[MS2] Mn3B4 (No. 71): unit cell dimension a = 2.929 Å, unit cell dimension b = 2.988 Å, unit-cell edge length c = 12.785 Å [experimental value: a = 2.96, b = 3.032, c = 12.86 Å (diffraction, on the paper's own axes)]
[r2SCAN] ScAlO3 perovskite (No. 62): bulk modulus K = 229 GPa [experimental value: bulk modulus = 218 GPa (isothermal equation of state from diffraction to 5.2 GPa)]
[LAK] natalyite (NaVSi2O6): bulk modulus K = 129 GPa [experimental value: bulk modulus = 114.7 GPa (single crystal, single-crystal XRD in diamond-anvil cell to 11 GPa)]
[HSEsol] hexagonal close-packed Zn: average volume per atom = 15 Å³ per atom [experimental value: volume = 15.21 Å³/atom (diffraction)]
[SCAN] GaAs: bulk modulus K = 72 GPa [experimental value: bulk modulus = 78 GPa (single crystal, undoped, ultrasound)]
[LAK] Eu (No. 229): magnetic moment = 8.4 μB/atom
[r2SCAN+D4] rock salt NdN: ΔEf = -1.7 eV atom⁻¹ [experimental value: formation enthalpy = -1.69 eV/atom (rock salt)]
[r2SCAN] AlB2-type ScB2: aggregate shear modulus = 204 GPa, polycrystalline Young's modulus E = 455 GPa, isotropic Poisson ratio ν = 0.114, elastic stiffness coefficient c11 = 514 GPa, elastic stiffness coefficient c12 = 46.7 GPa, elastic stiffness coefficient c13 = 64.4 GPa [experimental value: Young's modulus = 480 GPa (experiment quoted from Levchenko et al.)]
[r2SCAN] cubic perovskite BaIrO3: site-resolved spin magnetic moment of Ir = 0.27 Bohr magnetons
[CAM-B3LYP] MgO, geometry optimized with r2SCAN: calculated min. direct gap = 9.93 eV [experimental value: band gap = 7.7 eV (rock salt)]
[SCAN] W5B21 (No. 176): ΔEf = -0.2 eV atom⁻¹
[vdW-DF-cx] cotunnite-type BaH2: average volume per atom = 18 Å³ per atom [experimental value: volume = 18.54 Å³/atom (diffraction)]